DFT results

[SG4] HfTa₃C₃Si (#160): calculated energy gap = 0.00 eV
[PET-OMAD-S (machine-learned potential)] TaP (#109), -0.8% uniaxial strain along [110]: ΔE vs. the undeformed cell = 1.064 meV/atom, uniaxial normal stress (compression negative) = -2.885 GPa
[DFT-r2SCAN] La3IrNi2Pb3 (P-62m), -0.75% biaxial strain in the (0001) plane: D(E) averaged from about 0.2 eV below to about 0.2 eV above EF = 0.450 states/eV per atom, ΔE vs. the undeformed cell = 1.020 meV/atom, average in-plane stress (σxx + σyy)/2 (tensile > 0) = -0.943 GPa
[DFT-r2SCAN] Hf₃VS₄Se₄ (#164): D(E) averaged from about 0.4 eV below to about 0.4 eV above EF = 0.200 states/eV per atom, spin polarization near EF = 71.23 %, maximum atom-resolved spin moment = 1.406 μ_B
[SevenNet-l3i5 (machine-learned potential)] TiCoSi (#62): cell volume per atom = 12.9 Å³/atom
[DFT-HSE06] In2Al5P5Sb2 (R3m), +3% uniaxial strain along [11-20]: cell volume per atom = 24.7 Å³/atom
[rigid-ion Morse (force field)] ZrGeO₄ (#65): cell volume per atom = 11.1 Å³/atom [expt.: ZrGeO4 (I41/a): volume = 10.41 Å³/atom (diffraction)]
[DFT-HSE06] Ti2V4Pd3 (Fmm2), +1.5% shear strain between [010] and [001]: D(E) averaged from about 0.2 eV below to about 0.2 eV above EF = 0.693 states/eV per atom, ΔE vs. the undeformed cell = 0.879 meV/atom, tangential stress = 1.274 GPa